Calculated properties

r2SCAN predicts that delafossite PdCrO2 has a V/N of 11.2 Å³ per atom.
r2SCAN predicts that Na2ZrGe2O7 (P-1) has a V/N of 13.4 Å³ per atom.
r2SCAN+U gives titanium trifluoride (C2/c) a V/N of 13.8 Å³ per atom. Measurements on TiF3 (R-3c) find a volume of 14.53 Å³/atom (diffraction).
r2SCAN predicts that metaboric acid (Pna2_1) has a V/N of 6.9 Å³ per atom. Measurements on HBO2 (P21/c) find a volume of 8.88 Å³/atom (diffraction).
PBE gives lithium bifluoride (I-42d) a V/N of 11.2 Å³ per atom.
r2SCAN gives Lu2Os3Ir (P6_3/mmc) a V/N of 17.3 Å³ per atom.
r2SCAN gives Heusler Ru2MnSi (Fm-3m) a V/N of 12.7 Å³ per atom.
r2SCAN+D4 predicts that CH3NH3Br2 (P-1) has a V/N of 13.9 Å³ per atom.
r2SCAN+rVV10 gives Zr2N2Se (P-3m1) a V/N of 15.2 Å³ per atom.
r2SCAN gives sodium metavanadate (C2/c) (no spin) a V/N of 11.7 Å³ per atom. Experiment gives NaVO3 (Cc) a volume of 13.74 Å³/atom (diffraction).
r2SCAN+rVV10 predicts that Y2TeI2 (R-3m) has a V/N of 34.0 Å³ per atom.
r2SCAN predicts that LaPd2Ga (Pnma) has a V/N of 19.9 Å³ per atom.
r2SCAN predicts that SrPbTe2 (R-3m) has a V/N of 36.5 Å³ per atom.
r2SCAN gives Rb3BiF6 (I4/m) a V/N of 21.8 Å³ per atom.
PBE gives BaMnCl6 (R-3) a V/N of 26.8 Å³ per atom.
r2SCAN+U predicts that V2OF5 (C2) has a V/N of 16.8 Å³ per atom.